At the PBE+D3(BJ) level, alpha-quartz SiO<sub>2</sub> in P3<sub>2</sub>21 shows a calculated band gap of 6.32 eV. As measured, SiO2 (P3221) has a band gap of 9.0 eV (quartz, approximate).

According to DFT-LDA, the (010) surface of M'-YTaO4 in P2/c (16.3 Å film) has a calculated band gap of 3.98 eV. As measured, YTaO4 (P2/c) has an optical gap of 5.1 eV (at an unstated temperature, from absorption and luminescence, on a powder).